## Na3PtAu11Pb3 in P3m1, no. 156
r2SCAN meta-GGA results
density: 13.66 g/cm³
ΔE vs. competing phases: 71 meV atom⁻¹
cohesive energy: 3.24 eV atom⁻¹
N(E_F): 0.70 per eV per atom

## HfAu in P4/nmm, no. 129
DFT (PBE) results
density: 15.85 g/cm³
ΔE vs. competing phases: -27 meV atom⁻¹
cohesive energy: 5.27 eV atom⁻¹
N(E_F): 0.51 per eV per atom

## Cs3Ho2Cl9 in R-3c, no. 167
r2SCAN+rVV10 results
remark: 4f moments left out
magnetic moment: 0.0 μB/atom

## RaCuN in P4/mmm, (001) surface
r2SCAN+rVV10 results
surface energy per unit area: 1.1 J m⁻²

## GeO (germanium(II) oxide) in Pnma, no. 62
vdW-DF3-opt2 results
density: 4.60 g/cm³
ΔE vs. competing phases: 85 meV atom⁻¹

## La3SnB in Pm-3m, no. 221, (210) surface
r2SCAN+rVV10 results
surface energy per unit area: 1.1 J m⁻²

## Ag grown at 0.001 ML/s on Ag(100) held at 207 K
DFT (PBE) results
intralayer diffusion barrier: 0.434 eV
activation energy for step descent: 0.500 eV

## CaAg2 in Imma, (010) surface
r2SCAN meta-GGA results
surface energy per unit area: 0.8 J m⁻²

## CaYCuI6 in P312, no. 149
r2SCAN meta-GGA results
ion-clamped dielectric constant (r²SCAN): 4.40

## BiBrCl6 in C2
vdW-DF3-opt2 results
E_f: -0.6 eV atom⁻¹

## Pt-covered Ru(0001) strained by −1.5% at a temperature of 300 °C and a pressure of 100 Pa
Our DFT code (PBE) results
lowest second-layer exchange energy: 0.48 eV
forward barrier of the O + H step: 0.65 eV
forward activation energy of the OH + H step: 0.25 eV
log10 t_clean (t_clean in seconds): -5.01

## RbAlMo2O8 (rubidium aluminum molybdate) in P-3m1, no. 164
PBE0 results
E_f: -2.3 eV atom⁻¹

## Ba2N (dibarium nitride) in R-3m, no. 166
vdW-DF3-opt2 results
density: 4.74 g/cm³
N(E_F): 0.789 per eV per atom

## NV⁻ center in diamond with two Si atoms at cap sites
ΔSCF r2SCAN results
ZPL: 1.578 eV

## Ba2MnNbO6 in I4/mmm, no. 139
r2SCAN meta-GGA results
mean atomic volume: 13 Å3/atom

## niobium-doped MoS2 containing 30 mol% WS2, with a dopant concentration of 10^20.7 cm⁻³, after growth in 10^−4 bar of hydrogen at 1100 °C and anion share 0.75 followed by annealing at 675 °C
Our DFT code (r2SCAN) results
remark: hydrogen from H2 or its compound with the anion, whichever gives it the lower chemical potential; in holes, at the solubility limit
log10 doping limit (cm⁻³): 20.84

## hcp Hf in P63/mmc, (11-20) surface
r2SCAN meta-GGA results
work function: 3.1 eV
measured: Hf (P63/mmc): work function = 3.9 eV (commercially pure, 0.2-3% Zr)

## co-doped h-BN under an applied strain of (+1, +2)% with C on B sites (-1,0), (0,0), (1,0), (1,1) and N sites (-1,-1), (0,-1), (1,0) plus Be on B site (0,1)
r2SCAN ΔSCF energy and orbital transition dipole, with a fixed refractive index results
radiative time constant τ_R: 1.63 ns

## YWN3 in R3c, no. 161
r2SCAN meta-GGA results
density: 8.55 g/cm³
cohesive energy: 6.47 eV atom⁻¹

## NiCu2Zn in P4/mmm, (110) surface, no spin
DFT (PBE) results
surface energy per unit area: 1.7 J m⁻²

## BaNiSi2 in Cmcm, no. 63
r2SCAN meta-GGA results
density: 5.13 g/cm³
cohesive energy: 4.38 eV atom⁻¹
N(E_F): 0.62 per eV per atom

## La2Pa6As7 in Fm-3m
r2SCAN meta-GGA results
mean atomic volume: 27 Å3/atom

## YZrAs in P4/nmm, no. 129
DFT (PBE) results
mean atomic volume: 22 Å3/atom

## SiO2: α-quartz with 1 N and 1 O added, structure 7f287e
r2SCAN meta-GGA results
energy change from the start: -0.92 eV

## cadmium ejected from its site in the GaP lattice
VASP (LDA) results
displacement energy E_d: 9.45 eV
return barrier: 0.339 eV
relaxation volume Ω_rel of the pair: -5.66 Å³

## PbMo6S8 in R-3, (11-20) surface
r2SCAN meta-GGA results
surface energy per unit area: 0.5 J m⁻²

## BaZnGe in P-6m2, no. 187, (10-12) surface
DFT (PBE) results
surface energy per unit area: 0.7 J m⁻²

## Re3TeSe4 in P-1
r2SCAN+rVV10 results
density: 8.73 g/cm³
ΔE vs. competing phases: 4 meV atom⁻¹
cohesive energy: 5.03 eV atom⁻¹

## PaPt3Ge in I4mm, no. 107
r2SCAN meta-GGA results
largest atom-resolved magnetic moment: 0.44 Bohr magnetons
μ_0M: 0.07 T
absolute DOS spin polarization at E_F: 45 %
energetic preference for ferromagnetism over the lowest-lying alternative ordering: 5 meV per magnetic atom

## PbBiReO7 in P-3, no. 147
HSE06 hybrid DFT results
computed electronic band gap: 3.3 eV

## Mg3Pd13Sb2 in I4/mmm
r2SCAN meta-GGA results
density: 9.45 g/cm³
ΔE vs. competing phases: 73 meV atom⁻¹
cohesive energy: 3.96 eV atom⁻¹
N(E_F): 0.33 per eV per atom

## K2Cr2O7 (potassium bichromate) in C2/c, no. 15
r2SCAN+U results
mean atomic volume: 16 Å3/atom
measured: volume = 16.30 Å³/atom (293 K, diffraction)